Computed values

- cubic HfO2 in Fm-3m: r2SCAN+D3(BJ) volume per atom 10.7 A^3/atom; vs observed: volume = 11.15 Å³/atom (diffraction)
- FeCoPdNi in No. 47, +1.5% biaxial strain in the (100) plane: PBEsol d_max from Ni to its first coordination shell 2.610 Å, strain component in the direction normal to (100) -1.861 %
- Fe6CoNi5 in P4/mmm: MEAM (force field) Hill shear modulus 66.16 GPa, polycrystalline Young's modulus (Hill) 177.3 GPa, C11 229.3 GPa, C12 186.6 GPa, C13 134.9 GPa, C33 293.7 GPa
- CdI2, two-dimensional crystal, +1.6% biaxial strain in its plane: MS2 electron affinity (EA) 3.75 eV
- monoclinic InGaO3, +1.6% biaxial strain in the (001) plane: PET-OMAD-S (machine-learned potential) strain energy 5.101 meV atom⁻¹, average in-plane stress (tensile positive) 4.061 GPa
- WP in No. 187: PBEsol volume per atom 14.3 A^3/atom; vs observed: WP (Pnma): volume = 14.39 Å³/atom (diffraction)
- rutile TiO2 in P42/mnm, -0.5% biaxial strain in the (001) plane: PET-MAD-S 1.6 (machine-learned potential) volume per atom 10.3 A^3/atom; vs observed: unstrained TiO2 (P42/mnm): volume = 10.41 Å³/atom (diffraction)
- Hf2TiVO8 in No. 3: WC (remark: doubtful) electronic DOS in a window of about ±0.4 eV centered on the Fermi energy 0.270 states/eV per atom, spin polarisation of the electronic states near the Fermi level 98.93 %
- Pb3Ge3Si4 in Imm2: PBE volume per atom 27.4 A^3/atom
- SnGeO4 in No. 65, -1% biaxial strain in the (001) plane: PBEsol (remark: without LO-TO splitting) highest optical phonon frequency at Γ 792 1/cm
- KBiHf2O6 in No. 123: HSE06@PBE calculated E_gap 3.66 eV
- PbAl7 in No. 166: PET-MAD-S 1.6 (machine-learned potential) C11 105.8 GPa, C12 59.29 GPa, C13 50.73 GPa, C33 114.1 GPa, C44 -8.49 GPa
- KSn2 in Fd-3m, on the lattice of KBi2: r2SCAN calculated E_gap 0.00 eV
- Li4SrSe2Cl2 in No. 123: PBEsol m_e* 0.73 m_e
- NaAuO2 in No. 12: PBE volume per atom 14.2 A^3/atom
- RbAg3O2 in P-3m1: PBE0 calculated minimum direct band gap 3.285 eV